DFT results

According to PBE, HfSnO$_{4}$ [#31] (external pressure of 2 GPa) has a volume per atom of 12.6 Å³ per atom.
When WC (P-6m2) is measured, the volume is 10.38 Å³/atom (diffraction). According to PET-OMat-S (machine-learned potential), hexagonal WC [P-6m2] has a volume per atom of 10.6 Å³ per atom.
At the PBE+D3(BJ) level, Bi$_{3}$TeSe$_{2}$ [#164] (biaxially strained by -3% in the (0001) plane) shows a volume per atom of 29.7 Å³ per atom.
At the PBEsol level, NbTaCSi [#160] shows a volume per atom of 13.9 Å³ per atom.
According to r²SCAN, ordered Mg$_{0.5}$Zn$_{0.5}$Al$_{2}$O$_{4}$ [#8] (biaxially strained by +0.75% in the (001) plane) has a volume per atom of 9.8 Å³ per atom.
At the PBE level, PtAgCu4 [Cm] shows a volume per atom of 13.6 Å³ per atom.
At the PBEsol level, L12 CoNi$_{3}$ shows a volume per atom of 10.4 Å³ per atom.
When BaSe (Fm-3m) is measured, the volume is 35.94 Å³/atom (diffraction). At the PBEsol level, rock-salt BaSe shows a volume per atom of 35.1 Å³ per atom.
According to PBE+D3(BJ), CsLaNF [R3m] (-1.5% uniaxial strain along [11-20]) has a volume per atom of 22.5 Å³ per atom.
At the PW91 level, NiRuAl$_{2}$ [#123] shows a volume per atom of 13.0 Å³ per atom.
At the PBEsol level, PbTi2SnO6 [P4/mmm] shows a volume per atom of 11.9 Å³ per atom.
According to r²SCAN, ordered Hf$_{0.5}$Ti$_{0.5}$MoSi$_{4}$ [#6] has a volume per atom of 14.7 Å³ per atom.
According to PBEsol, Sr$_{2}$Mn$_{2}$ZnPb$_{3}$ [#107] has a volume per atom of 27.4 Å³ per atom.
In the lab, Ag (Fm-3m) shows a volume of 17.05 Å³/atom (293 K, diffraction). According to r²SCAN, Ag [Fm-3m] has a volume per atom of 17.3 Å³ per atom.
In the lab, In (I4/mmm) shows a volume of 26.02 Å³/atom (diffraction). According to PET-OMat-S (machine-learned potential), In [Pm-3m] has a volume per atom of 30.3 Å³ per atom.
According to rigid-ion Morse (force field), ordered Ge$_{0.25}$Si$_{0.75}$O$_{2}$ [#12] (biaxially strained by -0.5% in the (100) plane) has a volume per atom of 8.6 Å³ per atom.
At the PET-OMat-S (machine-learned potential) level, BiFe$_{2}$AlO$_{6}$ [#146] shows a volume per atom of 11.4 Å³ per atom.
At the LDA level, ZnSnN$_{2}$ [#160] shows a volume per atom of 13.1 Å³ per atom.
At the PBE level, ordered In$_{0.5}$Ga$_{0.5}$P [#160] (biaxially strained by -1% in the (0001) plane) shows a volume per atom of 23.3 Å³ per atom.
In experiments on AuAl2 (Fm-3m), the volume is 18.00 Å³/atom (diffraction). According to LAK, purple plague (AuAl2) [Fm-3m] has a volume per atom of 18.3 Å³ per atom.
Experimentally, NdS (Fm-3m) has a volume of 23.03 Å³/atom (diffraction). At the PBE level, NdS [#225] shows a volume per atom of 24.2 Å³ per atom.
At the PBEsol level, TaW$_{2}$Mo [#10] (biaxially strained by +2.25% in the (001) plane) shows a volume per atom of 16.4 Å³ per atom.
When Co2Si (Pnma) is measured, the volume is 10.89 Å³/atom (diffraction). According to PET-OMat-S (machine-learned potential), α-Co$_{2}$Si has a volume per atom of 10.7 Å³ per atom.
At the PET-OMAD-S (machine-learned potential) level, ordered LiCd$_{0.5}$Zn$_{0.5}$P [#160] (biaxially strained by +2% in the (0001) plane) shows a volume per atom of 17.3 Å³ per atom.